## CrAs [P63/mmc]
r2SCAN results
K0: 103 GPa

## beta-calcium tetraborate
r2SCAN results
K0: 144 GPa

## tetragonal Cu2SiO4 [#121]
r2SCAN+U results
K0: 115 GPa

## tetragonal CrVOI2 [#131]
r2SCAN results
K0: 25 GPa

## FeS [P4/nmm]
PBEsol results
K0: 41 GPa
measured: FeS (P-62c): bulk modulus 82 GPa (300 K, compression data)

## rhombohedral PuCmFe4 [#166]
r2SCAN results
K0: 99 GPa

## monoclinic Mn(SO4)(OH) [#15]
r2SCAN+U results
K0: 48 GPa

## rhombohedral zinc metasilicate (ZnSiO3) [#161]
r2SCAN results
K0: 263 GPa
measured: ZnSiO3 (high-pressure P21/c clinopyroxene): bulk modulus 68 GPa (K0 of high-pressure phase)

## hexagonal MnAuGa [#194]
r2SCAN results
K0: 105 GPa

## Ca6ZrSi4 [P-43m]
r2SCAN results
K0: 37 GPa

## Mg2As2O7 [Fd-3m]
r2SCAN results
K0: 207 GPa

## triclinic zinc pyrovanadate (Zn2V2O7) [#2]
r2SCAN results
K0: 93 GPa
measured: Zn2V2O7 (C2/c): bulk modulus 58 GPa (powder, synchrotron XRD under pressure)

## orthorhombic calcium chromite (CaCr2O4) [#51]
r2SCAN results
K0: 139 GPa
measured: CaCr2O4 (Pnma): bulk modulus 183 GPa (295 K, synchrotron X-ray diffraction to 16.2 GPa)

## cubic Co5Ga8 [#221]
r2SCAN results
K0: 127 GPa

## 4H-BaRhO3 [P63/mmc]
PBEsol results
K0: 123 GPa

## hexagonal Sr2HfVC2N2 [#194]
r2SCAN results
K0: 151 GPa